- Lu7Ru2Te2 (#44): r²SCAN bulk modulus 73 GPa
- C4N4Se (#11): r2SCAN+D4 magnetic moment 0.00 μB/atom
- Cs2OsO5 (#194), no spin: GGA-PBE volume 23.4 Å³/atom
- Mn6Ir2N (#123): GGA-PBE largest atomic moment 2.35 μB, magnetisation 0.00 T, size of the spin polarisation at Fermi level 0.0 %
- cubic perovskite LaCuO3: r2SCAN linear response Curie-Weiss temperature by linear response -876 K
- orthorhombic dicalcium germanide: r2SCAN+rVV10 shear modulus 24 GPa, Young's modulus 61 GPa
- MnMoCl6 (#5): r²SCAN (remark: the magnetic order is undecided) largest atomic moment 4.32 μB, magnetisation 0.40 T, lead of parallel spins over the best other order 1 meV per magnetic atom
- Mg2ZnP2 (#156): HSE computed band gap 1.65 eV
- Na4NpO5 (#87): GGA-PBE volume 13.6 Å³/atom [lab value: volume 13.10 Å³/atom (298 K, diffraction)]
- K2ThCl6 (#87): r2SCAN+rVV10 density 3.16 g/cm³, energy above competing phases 25 meV/atom, cohesive energy 4.23 eV/atom
- CaLa2SnO6 (P21/c): GGA-PBE formation energy -2.83 eV/atom
- diamond cubic Si (Fd-3m): r²SCAN density 2.31 g/cm³, energy above competing phases 0 meV/atom, cohesive energy 4.67 eV/atom [lab value: density 2.3 g/cm³ (298 K, rounded value), cohesive energy 450 kJ/mol (heat of vaporisation)]
- Li2NiMnTi2O8 (#12): r2SCAN+U computed least direct gap 1.75 eV
- Hg3F2 (#139): HSE computed least direct gap 1.75 eV
- LiAlSiO4 (#33): HSE volume 11.7 Å³/atom [lab value: volume 11.54 Å³/atom (diffraction)]
- LuCo3B2 (P6/mmm): r²SCAN volume 10.4 Å³/atom [lab value: volume 10.77 Å³/atom (diffraction)]
- CaMoO3(SeO3) (#4): r2SCAN+rVV10 volume 13.8 Å³/atom
- KBe2F5 (#157): r2SCAN+rVV10 shear modulus 20 GPa, Young's modulus 49 GPa
- LaPd2As2 (#129): r²SCAN volume 19.7 Å³/atom
- LiAlSeBr2 (C2221): r²SCAN density 3.25 g/cm³, energy above competing phases 4 meV/atom, cohesive energy 3.45 eV/atom
- Ca2TiSnO6 (R3): r²SCAN volume 12.8 Å³/atom
- RaCaI4 (#13): r²SCAN electronic permittivity by r2SCAN 3.58
- NbMoN2 (#194): r²SCAN shear modulus 241.5 GPa, Young's modulus 589 GPa
- AuTeBr8 (#2): r2SCAN+D4 formation energy -0.28 eV/atom